With DFT-HSE06, we obtain for Al4TeSe2S (P3m1) a calculated energy gap of 1.23 eV.
Calculations on m-HfO2 (uniaxial strain ∥ [001]: -1%) with HSE06@PBE yield a calculated energy gap of 5.94 eV. In experiments on unstrained HfO2 (monoclinic, P21/c), the band gap is 5.7 eV.
With DFT-PBE, we obtain for Nb2O5 (I4/mmm) a calculated energy gap of 0.92 eV. When Nb2O5 (phase not stated) is measured, the band gap is 3.4 eV (n-type).
With GW (G0W0@PBE), we obtain for MgZnO2 (P4/mmm) (-2.25% (100) biaxial strain, out-of-plane dimension fixed) a calculated energy gap of 3.37 eV. As measured, MgZnO2 (alloy, P63mc) has a band gap of 4.5 eV (film).
With PBE+D3(BJ), we obtain for ZnIn2Se4 (I-4) a calculated energy gap of 1.03 eV. When ZnIn2Se4 (I-4) is measured, the band gap is 1.82 eV.
With HSEsol, we obtain for NaLiNb2O6 (R3) a calculated energy gap of 4.48 eV.
With DFT-PBEsol, we obtain for CdSnSb2 (R3m) (uniaxial strain ∥ [1-100]: +0.75%) a calculated energy gap of 0.00 eV.
With HSE06@PBE, we obtain for Al3P2As (I-4m2) a calculated energy gap of 2.15 eV.